Compound  Space group  Case  experimental value  Method  Result
AlGe2Sb  No. 122  biaxially strained by +1.6% in the (001) plane, cell otherwise fixed  -  hybrid DFT (HSE06)  frequency of the lowest Γ-point optical mode (negative values denote imaginary frequencies) 71.44 1/cm
MgYCo4  No. 216  -  ordered moment 1 μB (for Co, spontaneous magnetization per Co atom)  DFT (LDA)  DOS within ~0.2 eV of EF 1.479 states/eV per atom; spin polarization near the Fermi level -37.44 %; maximum spin magnetic moment on a single atom 0.595 μ_B
WZ InAs  -  -  InAs (wurtzite, P63mc): band gap 0.48 eV (nanostructure, 10 K, polarized photocurrent spectroscopy)  hybrid DFT (HSE06)  calculated VBM–CBM gap 0.4 eV
Ga2Te2BrI  Cm  -  -  r2SCAN+D3(BJ)  CBM effective mass 0.38 m_e